Calculated properties

With DFT (LDA), we obtain for Sb replacing Ge (Sb_Ge) (site 3 of 4) in monoclinic Ge4Si3C3 (Cm) (1 in every 12 substituted) a density of states within about 0.4 eV of the Fermi energy of 0.185 states/eV per atom.

Calculations on neutral vanadium on the Ta site in trigonal Ta2VC3 (P-3m1) (simulation box of 24 atoms) with DFT (PBEsol) yield a density of states within about 0.4 eV of the Fermi energy of 0.403 states/eV per atom.

Calculations on monoclinic LuZrPt2Au2 (Cm) with DFT (PBEsol) yield a density of states within about 0.4 eV of the Fermi energy of 0.378 states/eV per atom.

With DFT (r2SCAN), we obtain for tetragonal CaIrSi3 (I4mm) a density of states within about 0.4 eV of the Fermi energy of 0.347 states/eV per atom.

Calculations on Sn replacing Bi (Sn_Bi) in tetragonal indium monobismuthide (P4/nmm) (25% Sn-doped, under +0.5% (001) epitaxial strain) with DFT (PBE) yield a density of states within about 0.4 eV of the Fermi energy of 0.484 states/eV per atom.

Calculations on monoclinic TaS3 (P21/m) with PBE+D3(BJ) yield a density of states within about 0.4 eV of the Fermi energy of 0.121 states/eV per atom.

Calculations on As replacing S (As_S) (next to 2 Mo and 1 Re) in orthorhombic MoReS2Te2 (Imm2) (1 in every 8 substituted) with revTPSS yield a density of states within about 0.4 eV of the Fermi energy of 0.451 states/eV per atom.

Calculations on a neutral Ir vacancy in Sr3Ir2O7 (Ccce) (48-atom cell) with r2SCAN+rVV10 (remark: doubtful) yield a density of states within about 0.4 eV of the Fermi energy of 0.591 states/eV per atom.

With PBE+U, we obtain for cubic Rb2CrF6 (Fm-3m) (remark: doubtful) a density of states within about 0.4 eV of the Fermi energy of 0.424 states/eV per atom and a spin polarisation near the Fermi level of 100 %.

Calculations on hexagonal ZrRuV (P-62m) with PW91 yield a density of states within about 0.4 eV of the Fermi energy of 1.043 states/eV per atom.

Calculations on O replacing N (O_N) in titanium(III) nitride (6.25% O substitution) with DFT (r2SCAN) yield a density of states within about 0.4 eV of the Fermi energy of 0.402 states/eV per atom.

With DFT (PBEsol), we obtain for Ti replacing Zr (Ti_Zr) in tetragonal Hf2ZrCN2 (I4/mmm) (1 in every 5 substituted) a density of states within about 0.4 eV of the Fermi energy of 0.234 states/eV per atom.

With DFT (PBE), we obtain for a neutral Hf vacancy (V_Hf) (site 1 of 2) in monoclinic Hf2ZrTiSi4 (Pm) (simulation box of 32 atoms) a density of states within about 0.4 eV of the Fermi energy of 0.401 states/eV per atom.

Calculations on C replacing N (C_N) in hexagonal molybdenum mononitride (P63/mmc) (1 in every 16 substituted) with DFT (PBEsol) yield a density of states within about 0.4 eV of the Fermi energy of 0.386 states/eV per atom.

Calculations on W replacing Ta (W_Ta) in orthorhombic ordered Ta0.5Nb0.5P (Pmm2) (1 in every 8 substituted) with DFT (PBEsol) yield a density of states within about 0.4 eV of the Fermi energy of 0.207 states/eV per atom.

Calculations on a neutral Se vacancy (V_Se) in ullmannite-type PdSbSe (simulation box of 24 atoms) with AM05 yield a density of states within about 0.4 eV of the Fermi energy of 0.409 states/eV per atom.

Calculations on neutral Y on the Hg site (Y_Hg) in orthorhombic Y3Hf3CoHg2 (Amm2) (simulation box of 27 atoms) with DFT (PBEsol) yield a density of states within about 0.4 eV of the Fermi energy of 1.116 states/eV per atom.

With DFT (LDA), we obtain for Ga replacing Sb (Ga_Sb) in hexagonal Hf3Sb (P63/mmc) (1 in every 6 substituted) a density of states within about 0.4 eV of the Fermi energy of 0.945 states/eV per atom.

Calculations on neutral Li on the Na site (Li_Na) in orthorhombic NaLiAu2Ge2 (Imm2) (simulation box of 24 atoms) with DFT (r2SCAN) yield a density of states within about 0.4 eV of the Fermi energy of 0.250 states/eV per atom.

Calculations on a neutral N interstitial (N_i) in anatase-type iridium(IV) oxide (simulation box of 30 atoms) with DFT (PBEsol) yield a density of states within about 0.4 eV of the Fermi energy of 0.486 states/eV per atom.

Calculations on C11b moly disilicide with DFT (LDA) yield a density of states within about 0.4 eV of the Fermi energy of 0.130 states/eV per atom.

Experimentally, Fe2GeO4 (Fd-3m) has an ordered moment of 4.05 μB (for Fe, 1.8 K, neutron powder diffraction). With DFT (r2SCAN), we obtain for spinel iron(II) orthogermanate a density of states within about 0.4 eV of the Fermi energy of 0.381 states/eV per atom, a spin polarisation near the Fermi level of -98.49 % and a maximum local spin moment of 3.632 μ_B.

Calculations on orthorhombic ordered TaSi0.5Ge0.5 (Pmm2) with DFT (r2SCAN) yield a density of states within about 0.4 eV of the Fermi energy of 0.352 states/eV per atom.

With DFT (LDA), we obtain for CSi3 (P3m1) a density of states within about 0.4 eV of the Fermi energy of 0.199 states/eV per atom.